DFT results

DFT-PBEsol run on HfZrO4 (space group No. 12) finished: lowest optical phonon at the zone centre (negative if imaginary) = 69.66 cm⁻¹
SCAN+rVV10 run on ZrWS3Se (space group No. 156) finished: volume = 20.8 Å³ per atom
DFT-PBEsol run on LuScTa2O8 (space group No. 3) finished: mean electron mass = 1.71 electron masses
PET-OMAD-S (machine-learned potential) run on infinite-layer SrCuO2 (space group No. 123), +0.75% uniaxial strain along [100] (remark: without LO-TO splitting) finished: top optical phonon = 516 cm⁻¹ [experiment: unstrained SrCuO2 (Cmcm): highest zone-centre phonon 580 cm⁻¹ (single crystal, polarized far-infrared reflectivity fit)]
DFT (LDA) run on YZrBi (space group No. 139), on the lattice of ScZrBi finished: density of states within about 0.2 eV of the Fermi level = 0.865 states/eV per atom
DFT (r2SCAN) run on SrAl2O4 (space group No. 62), at 2.5 GPa finished: longest distance from Sr to its first shell of neighbours = 2.584 Å, change in volume = -1.306 %
DFT (r2SCAN) run on Li2Ba2SbBi (space group No. 187) finished: energy of formation = -1.10 eV per atom
DFT (LDA) run on Ba2Cd2In (space group No. 71) finished: density of states within about 0.2 eV of the Fermi level = 0.831 states/eV per atom
hybrid DFT (HSE06) run on Ti3WIn2 (space group No. 123) finished: calculated band gap = 0.00 eV
hybrid DFT (HSE06) run on AlTe (space group No. 140) finished: energy of formation = -0.24 eV per atom
DFT-PBEsol run on Nb4CN2 (space group No. 119) finished: density of states within about 0.2 eV of the Fermi level = 0.468 states/eV per atom, shear modulus (Hill average) = 158.2 GPa, Young's modulus (Hill average) = 401.6 GPa, elastic constant C11 = 647.0 GPa, elastic constant C12 = 105.2 GPa, elastic constant C13 = 135.0 GPa
DFT (LDA) run on BaTiPb2O6 (space group P4mm) (remark: doubtful: the gap is so narrow that the bands may be crossed or inverted) finished: calculated smallest direct gap = 0.893 eV
DFT (r2SCAN) run on Pt2Cu (space group I4/mmm) finished: resistivity at 300 K = 10.5 μΩ cm
hybrid DFT (HSE06) run on Ni2Ga2Ge (space group No. 164) finished: calculated band gap = 0.00 eV
hybrid DFT (HSE06) run on Li2MgHgF6 (space group No. 146), +2% uniaxial strain along [0001] finished: calculated band gap = 5.01 eV
DFT-PBEsol run on Cs2Li3H5 (space group C2/m) finished: mean electron mass = 0.80 electron masses